Simulation summary

orthorhombic strontium magnesium oxide (SrMg2O3) (space group Immm), (010) face, 8.3 Å slab by hybrid DFT (HSE06) -> calculated band gap 4.00 eV
L12 Pd3Cu by DFT (r2SCAN) -> calculated band gap 0.00 eV
monoclinic Ag2Al2SO3 (space group C2) by TASK -> calculated band gap 2.02 eV
monoclinic MoPAs (space group C2/m) by hybrid DFT (HSE06) -> calculated band gap 0.00 eV
(010) monoclinic MgZn4Se4Te surface (space group Cm), 4.1 Å slab by hybrid DFT (HSE06) -> calculated band gap 3.48 eV
hexagonal intermetallic Pt2SnBi (space group P-6m2) by r2SCAN+SOC -> calculated band gap 0.00 eV
(010) orthorhombic intermetallic TiTaMo3 surface (space group Fmm2), 9.1 Å slab by BEEF-vdW -> calculated band gap 0.00 eV
trigonal aluminum indium phosphide (Al7InP8) (space group P-3m1) by hybrid DFT (HSE06) -> calculated band gap 0.00 eV
(001) orthorhombic intermetallic MgY2 surface (space group Cmcm), 8.1 Å slab by DFT (PBEsol) -> calculated band gap 0.00 eV
(110) tetragonal intermetallic LaYAl2 surface (space group P4/mmm), 10.3 Å slab by r2SCAN+rVV10 -> calculated band gap 0.00 eV
(110) tetragonal intermetallic Au2AgAl surface (space group P4/mmm), 8.7 Å slab by hybrid DFT (HSE06) -> calculated band gap 0.00 eV
tetragonal intermetallic TiTaCu (space group P4/nmm) by optB88-vdW -> calculated band gap 0.00 eV
(11-20) trigonal Hg2Zn2S3Te surface (space group P3m1), 8.1 Å slab by DFT (PBEsol) -> calculated band gap 1.10 eV
(100) tetragonal intermetallic GaSnBi surface (space group I4mm), 12.0 Å slab by DFT (PBEsol) -> calculated band gap 0.00 eV
tetragonal Ga4GeSb2Te (space group I-42m) by HISS -> calculated band gap 1.09 eV
intermetallic ScRuIn, (10-10) slab, around 11 Å in thickness, indices relative to the ordered structure's axes, outermost In exchanged for Ge by HSE03 -> calculated band gap 0.00 eV
monoclinic tungsten molybdenum sulfide (WMo2S6) (space group Cm), nanosheet, 2-layer by HSE06+D3(BJ) -> calculated band gap 1.65 eV
orthorhombic intermetallic SrAuZn (space group Pnma) by DFT (r2SCAN) -> calculated band gap 0.00 eV
monoclinic intermetallic Li6LaCeBi4 (space group C2/m) by HISS (remark: doubtful) -> calculated band gap 0.34 eV
rhombohedral cadmium chloride (CdCl2) (space group R-3m), nanosheet, layer number N = 1 by DFT (LDA) -> calculated band gap 3.74 eV [lab value: bulk CdCl2 (R-3m): band gap = 6.4 eV (single crystal, near-normal-incidence reflectance)]
LaYLu4N6 (space group C2) by hybrid DFT (HSE06) -> calculated band gap 0.97 eV
tetragonal scandium nickel aluminum silicide (Sc2NiAl4Si2) (space group I4/mmm), (101) face, 7.8 Å slab by DFT (PBEsol) -> calculated band gap 0.00 eV
tetragonal cesium cobalt phosphide (CsCo2P2) (space group I4/mmm), (100) face, 5.5 Å slab by PBEsol+DMFT -> calculated band gap 0.00 eV
Zr6IrBiSb (space group P-6) by TM -> calculated band gap 0.00 eV
monoclinic BiSb3SeTe5 (space group Cm), nanosheet, 2-layer by HSE06@PBE -> calculated band gap 0.74 eV
rhombohedral intermetallic PtAgCu5Al (space group R3m) by hybrid DFT (HSE06) -> calculated band gap 0.00 eV
tetragonal dysprosium nickel germanide (DyNi2Ge2) (space group I4/mmm), (100) face, 8.1 Å slab by DFT (r2SCAN) -> calculated band gap 0.00 eV
SrCa2Cr3Ni3P6 (space group F222) by WC -> calculated band gap 0.00 eV
Ag8P (space group I4/mmm) by hybrid DFT (HSE06) -> calculated band gap 0.00 eV
trigonal palladium telluride (Pd2Te3) (space group P-3m1), (10-10) face, 10.6 Å slab by hybrid DFT (HSE06) -> calculated band gap 0.00 eV
RbCsAu4P2 (space group F222) by r2SCAN+rVV10 -> calculated band gap 1.19 eV
TiNbCoSi2 (space group C2/m) by hybrid DFT (HSE06) -> calculated band gap 0.00 eV